Calculated properties

r2SCAN run on tetragonal Co₅Ga₄Mn (space group P4/mmm) finished: net moment = 0.48 μB per atom
r²SCAN+rVV10 run on CaRhAs2 (space group Pnma), (310) surface finished: work function = 4.35 eV
r2SCAN run on tetragonal AlCd₂CuS₄ (space group I4̄) finished: electronic permittivity by r2SCAN = 5.91
r2SCAN run on orthorhombic Al₄La₂O₉ (space group Pbam) finished: energy of formation = -3.40 eV per atom
r2SCAN run on alpha-AlB₄Lu finished: density = 6.95 g/cm³, energy above competing phases = -42 meV/atom, cohesive energy = 5.99 eV/atom, states at Fermi level = 0.12 per eV per atom
Boltzmann equation in r²SCAN+U run on tetragonal O₄SnV (space group I4₁md), temperature: 300 finished: mean width of the phonons, as a share of their frequency, at 300 K by the Boltzmann equation in r2SCAN+U = 4.28 %, share of the lattice thermal conductivity that is tunnelling between modes at 300 K by the Boltzmann equation in r2SCAN+U = 16.42 %
r²SCAN+DMFT at 600 K with a fixed double counting run on orthorhombic Co₅GaMn₆ (space group Cmmm) finished: resistivity's change with a tenth of the assumed scattering rate = 1 %, paramagnet's power factor at 600 K by DMFT = 0.4 μW/(cm K²), paramagnet's electronic thermal conductivity at 600 K by DMFT = 10.7 W/(m K)
r2SCAN run on rhombohedral N₈Ti₃Tm₅ (space group R3̄m) finished: bulk modulus = 220 GPa
r2SCAN run on orthorhombic La₄O₄Se₃ (space group Amm2) finished: volume = 21.2 Å³ per atom [experiment: volume = 21.02 Å³/atom (298 K, diffraction)]
r²SCAN+U run on YMg30NiO32 (space group P4/mmm) finished: density = 3.78 g/cm³, energy above competing phases = 61 meV/atom
optB86b-vdW run on α-Mg3Bi2 (space group P-3m1) finished: energy of formation = -0.25 eV per atom [experiment: formation enthalpy = -36.5 kcal/mol]
r2SCAN run on Ba6ThO8 (space group Fm-3m) finished: density = 5.93 g/cm³, energy above competing phases = 32 meV/atom, cohesive energy = 5.75 eV/atom